First-principles data

With PBEsol, we obtain for trigonal BaAlGeH (space group P3m1) (-1.5% [0001] uniaxial strain) (remark: doubtful) a static relative permittivity of 21.
With LDA, we obtain for AgCuS (space group Cmcm) (-1.2% biaxial strain in the (010) plane) (remark: doubtful: it relaxed to a cell whose proportions differ from the given one's by over 8%; without LO-TO splitting) a highest optical phonon frequency at Γ of 329 cm⁻¹.
With PBEsol, we obtain for orthorhombic TiW (space group Cmmm) (sheared by +3.6% between the [010] and [100] axes) (remark: without LO-TO splitting) a highest optical phonon frequency at Γ of 240 cm⁻¹.
Calculations on NaInClI (space group P4/mmm) with PBEsol yield an average electron effective mass of 0.18 mₑ.
Calculations on CdO (space group F-43m) (-2% biaxial strain in the (110) plane) with PBEsol yield an atomic volume of 16 Å³ per atom. When unstrained CdO (Fm-3m) is measured, the volume is 12.94 Å³/atom (diffraction).
Calculations on monoclinic ordered Hf0.75Zr0.25O2 (space group C2/m) (-3% biaxial strain in (001), no Poisson relaxation) with PBE yield an average electron effective mass of 0.66 mₑ.
With rSCAN, we obtain for hexagonal BP (space group P-6m2) a computed bandgap of 0.0 eV. Measurements on BP (F-43m) find a band gap of 2.0 eV (298 K).
Calculations on monoclinic W6C5 (space group C2/m) with PBEsol yield a near-Fermi-level density of states (DOS, window half-width ≈ 0.4 eV) of 0.341 states/eV per atom.